| formula | space group | case | method | remark | formation energy [eV/atom] | experiment |
|---|---|---|---|---|---|---|
| In4P2AsSb | I-4 | - | r²SCAN | - | -0.3 | - |
| Sn6TeSe | Pmmm | superlattice with a 1 + 1 repeat | PBEsol | - | -0.1 | - |
| anti-CdI2-type dititanium oxide | P-3m1 | - | TPSS | doubtful: it includes the strain energy of another functional's geometry | -1.9 | - |
| MnCo2Sn | Fm-3m | - | PET-OMat-S (machine-learned potential) | - | -0.1 | formation enthalpy -62.5 kJ/mol (give or take 0.029, at 298 K, by direct synthesis calorimetry) |
| Fe4Ti2SiGe | P4/nmm | 2 + 2 superlattice | r²SCAN | - | -0.4 | - |
| MgFePt2 | Pmmm | - | PBEsol | - | -0.5 | - |
| Cu6TiIn | Pmm2 | 1 + 1 superlattice | AM05 | doubtful: it includes the strain energy of another functional's geometry | 0.0 | - |
| Pb3SnSe2Te2 | Cm | - | TM | doubtful: it includes the strain energy of another functional's geometry | -0.4 | - |